Calculated properties

- monoclinic ordered WS1.25Se0.75 in Cm, Cm chemical order, 45% hetero-pairs: PBE+D3(BJ) crystal density 8.525 g/cm³, ⟨dNN⟩ 2.438 Å, lattice parameter a 25.46 Å, unit-cell edge length b 3.201 Å, c 5.538 Å, β angle of the conventional unit cell 102.2 deg
- rhombohedral BiAlO3 in R3m: DFT-HSE06 calculated bandgap 3.9 eV
- Cu6S5Se in P3m1: MACE-MPA-0 (machine-learned potential) (remark: without LO-TO splitting) highest Γ-point phonon frequency 303 1/cm
- Mo2SSe3, sheet, -0.8% biaxial strain in its plane: DFT-PBEsol (remark: doubtful) ionisation energy 5.6 eV
- cubic NiSi in Fm-3m: PET-OMat-S (machine-learned potential) volume 13 Å³ per atom [lab value: NiSi (Pnma): volume 12.09 Å³/atom (diffraction)]
- hexagonal NdIr3B2 in P6/mmm, uniaxial strain ε = -1.2% along [11-20]: DFT-PBEsol (remark: doubtful: the cell may not be fully relaxed) c 2.924 Å, crystal density 15.54 g/cm³, ⟨dNN⟩ 2.303 Å, shortest B nearest-neighbour distance 2.177 Å, longest center-to-vertex distance in the B coordination polyhedron 2.183 Å, average transverse strain 0.347 %
- tetragonal W2PtAl5 in P4/mmm: revTPSS N(E) within ~0.2 eV of EF 0.527 states/eV per atom
- orthorhombic SnTe in Cmcm, -1.5% strain along [100], no Poisson relaxation: rev-vdW-DF2 calculated bandgap 0.0 eV [lab value: unstrained SnTe (NaCl type, Fm-3m): band gap 0.18 eV (300 K)]
- Sr3VRu2O9 in P63/mmc: DFT-r2SCAN net magnetization 0.0 μ_B/atom
- tetragonal LaMnBiO in P4/nmm, under an applied pressure of 4 GPa: DFT-PBEsol maximum local spin moment 3.460 Bohr magnetons
- α-Cd3TeO6, (001)-plane biaxial strain: -1%: PET-MAD-S 1.6 (machine-learned potential) total energy per atom referenced to zero strain 1.781 meV atom⁻¹, direction-averaged in-plane stress σip (positive for tension) -2.253 GPa
- tetragonal BaSrZrNbO6 in P4mm, (100)-plane biaxial strain: +1.2%: DFT-PBE calculated bandgap 0.0 eV
- HfO2 in P42/nmc: MACE-MPA-0+D3(BJ) (machine-learned potential) volume 11 Å³ per atom [lab value: HfO2 (P21/c): volume 11.53 Å³/atom (diffraction)]
- GeSe2, sheet: DFT-PBE ionisation energy 4.9 eV
- orthorhombic FeSO4 in Cmcm: DFT-PBEsol calculated bandgap 0.0 eV
- tetragonal MnPtNi6 in P4/mmm: DFT-PBE N(E) within ~0.2 eV of EF 1.483 states/eV per atom, spin polarization near the Fermi level -34.46 %, maximum local spin moment 3.100 Bohr magnetons
- ZrSnSe2Te2, 2D sheet, uniaxial strain εxx = +4.8%, x ∥ shortest lattice vector: DFT-PBE N(E) within ~0.2 eV of EF 0.330 states/eV per atom
- rhombohedral ordered ZnS0.6Se0.4 in R3m, uniaxial strain ε = +1.2% along [1-100]: DFT (LDA) lattice parameter a 3.855 Å, c 46.89 Å, crystal density 4.837 g/cm³, ⟨dNN⟩ 2.329 Å, shortest Se nearest-neighbour distance 2.382 Å, longest center-to-vertex distance in the Se coordination polyhedron 2.416 Å
- monoclinic CdHgZnTe3 in Cm, Cm chemical order, 57% hetero-pairs: BLYP (remark: doubtful: it includes the strain energy of another functional's geometry) relative energy taking the Cm atomic ordering with 71% unlike-species pairs as zero -0.393 meV atom⁻¹
- α-WC, (0001)-plane biaxial strain: -2%: DFT-PBE N(E) within ~0.2 eV of EF 0.130 states/eV per atom, total energy per atom referenced to zero strain 24.26 meV atom⁻¹, direction-averaged in-plane stress σip (positive for tension) -19.02 GPa
- monoclinic ordered PtS0.5Se1.5 in P2_1/m: rev-vdW-DF2 N(E) within ~0.4 eV of EF 0.287 states/eV per atom, E − E(P2/m ordering) -1.337 meV atom⁻¹
- face-centered cubic Mg: optB88-vdW volume 23 Å³ per atom [lab value: Mg (P63/mmc): volume 23.79 Å³/atom (diffraction)]
- CsSrBrCl2 in P4/mmm: DFT-PBE volume 39 Å³ per atom
- tetragonal PtS, (001)-plane biaxial strain: +1%: GW (G0W0@PBE) calculated bandgap 1.2 eV [lab value: unstrained PtS (P42/mmc): optical gap 0.8 eV (300 K, direct)]